First-principles data

crystal  symmetry  case  measured  functional  volume per atom [A^3/atom]
P4S5  P21/m  at 2 GPa  P4S5 (P21/m) at ambient pressure: volume = 23.20 Å³/atom (diffraction)  r²SCAN+D3(BJ)  21
InGaAlAs3  P3m1  -  -  GFN1-xTB (tight binding)  24
Pb3Ga5  C222  -  -  DFT (LDA)  22
B5N2P3  Imm2  +2% biaxial strain parallel to (010)  -  GFN1-xTB (tight binding)  10
ZrSiO4  P2  -  ZrSiO4 (I41/amd): volume = 10.94 Å³/atom (diffraction)  DFT (PBEsol)  16
MgZn2S2Se  P3m1  -  -  DFT (PBEsol)  21
Li2Bi  Fd-3m  -  -  DFT (PBE)  21
GaBP2  R3m  -3% biaxial strain parallel to (0001)  -  DFT (PBEsol)  15